How well do first-principles methods describe NaSiBO4 (P21/c)?

Volume: calculated: DFT-r2SCAN 10.52 Å³/atom | lab: 10.20 Å³/atom (diffraction)